First-principles data

GGA-PBEsol run on B4N3P [Cm], (010) surface, 4.1 Å film finished: electron affinity χ = 4.59 eV
MACE-MPA-0+D3(BJ) (machine-learned potential) run on ordered MoS1.25Se0.25Te0.5 [Cm, no. 8] (remark: without LO-TO splitting) finished: ω_max(Γ) = 421 cm⁻¹
GGA-PBEsol run on ordered Ge0.25Si0.75O2 [Cmmm, no. 65], antimony incorporated on the silicon sublattice (site 2 of 2), substitution level 1/6 finished: unit cell dimension a = 6.132 Å, lattice parameter b = 6.245 Å, c lattice constant = 5.628 Å, mean dopant–neighbour distance over the 6 closest atoms = 2.040 Å, relative change in volume per atom = 8.968 %
GGA-PBE run on Al6CoRu3 [P3m1, no. 156] finished: density of states N(E) averaged over approximately EF ± 0.4 eV = 0.563 states/eV per atom
GGA-PBE run on SnKCsCl6(110) [F-43m, no. 216], 3.7 Å thick film finished: electron affinity χ = 4.18 eV
rSCAN run on PtCuNi [F-43m], neutral Cu vacancy, 24-atom cell finished: net spin magnetic moment per cell = 9.453 Bohr magnetons, highest spin magnetic moment among all atomic sites = 1.015 Bohr magnetons
GGA-PBE run on BaPbBiSbS6 [Cm] finished: density of states N(E) averaged over approximately EF ± 0.4 eV = 0.260 states/eV per atom
LDA run on Bi3Sb5S6Se6, free-standing 2D crystal (remark: doubtful) finished: electron affinity χ = 4.92 eV
GGA-PBE run on In2AlYN4 [Cmmm, no. 65] finished: GH = 89.53 GPa, E_Hill = 228.8 GPa, frequency of the highest optical mode at Γ in the computed cell = 579.1 cm⁻¹, ΔE_mix vs. Cmmm YAl3N4 and Cmmm YIn3N4 = 37.91 meV/atom, ν (Hill average) = 0.278, aggregate compressional wave velocity VP = 6.550 km s⁻¹
GGA-PBEsol run on SnCs2BrCl5 [I4mm, no. 107] finished: static dielectric constant κ = 6.4
GGA-PBEsol run on PtPdTe2 [C2/m, no. 12] (remark: doubtful: it includes the strain energy of another functional's geometry) finished: formation energy per atom = -0.23 eV atom⁻¹
LDA run on Si2N2O [Cmc21, no. 36] finished: atomic volume = 11.6 Å^3/atom [lab value: volume 11.81 Å³/atom (diffraction)]